Simulation summary

Formula  Space group  Case  Functional  Result  experiment
InGa₃PAs₃  Pmm2  -  HSE06 hybrid DFT  calculated minimum direct band gap 1.159 eV  -
AuAlTe₂  I-42d  -  SOGGA  calculated minimum direct band gap 0.295 eV  -
InGaO₃ II  -  -  DFT (PBEsol)  calculated minimum direct band gap 1.762 eV  InGaO3 (β-Ga2O3 type, C2/m): band gap 3.3 eV (approximate)
Li₄NCl  R-3m  (0001) in-plane biaxial strain of +0.5%  PBE0@PBE  calculated minimum direct band gap 3.774 eV  -
Cd₂OS  P3m1  at 2 gigapascals  HSE06 hybrid DFT  calculated minimum direct band gap 0.569 eV  -
GaAlIn₂SbAs₃  Pmm2  -  r2SCANh  calculated minimum direct band gap 1.058 eV  -
KNaGe₂H₆  Pm  -  HSE06 hybrid DFT  calculated minimum direct band gap 2.938 eV  -
MgO  Fm-3m  -1% uniaxial strain along [001]  AM05  calculated minimum direct band gap 4.877 eV  unstrained MgO (magnesia, Fm-3m): band gap 7.8 eV
CsLaTe₂  R3m  +2.4% [11-20] uniaxial strain, lateral dimensions fixed  TASK  calculated minimum direct band gap 3.423 eV  -
Zn₂Cd₃SSe₄  Imm2  (001) in-plane biaxial strain of +0.75%  HSE06 hybrid DFT  calculated minimum direct band gap 1.824 eV; elastic strain energy 0.524 meV per atom; half-trace of the in-plane stress tensor (compression negative) 0.432 GPa  -
Ga₃AlN₄  I-42m  (001) in-plane biaxial strain of -1.2%  HSE06 hybrid DFT  calculated minimum direct band gap 3.676 eV  Ga3AlN4 (alloy, P63mc): band gap 3.95 eV (film, 106 nm, 300 K, spectroscopic ellipsometry)
HgHfCl6  R-3  +4.5% uniaxial strain along [0001], other dimensions held  HSE06 hybrid DFT  calculated minimum direct band gap 3.282 eV  -
LaNbO₄  Cmc2₁  -  HSE06 hybrid DFT  calculated minimum direct band gap 4.797 eV  LaNbO4 (monoclinic fergusonite, C2/c): band gap 4.35 eV (powder, UV-vis diffuse reflectance)
La₅LiS₈  I-4  -  B1WC  calculated minimum direct band gap 2.842 eV  -
InAl₃P₃As  P3m1  -  HSE06 hybrid DFT  calculated minimum direct band gap 2.355 eV  -
tetradymite-type Sb₂SeTe₂  -  -  HSE12s  calculated minimum direct band gap 0.303 eV  band gap 0.34 eV (296 K, optical transmission)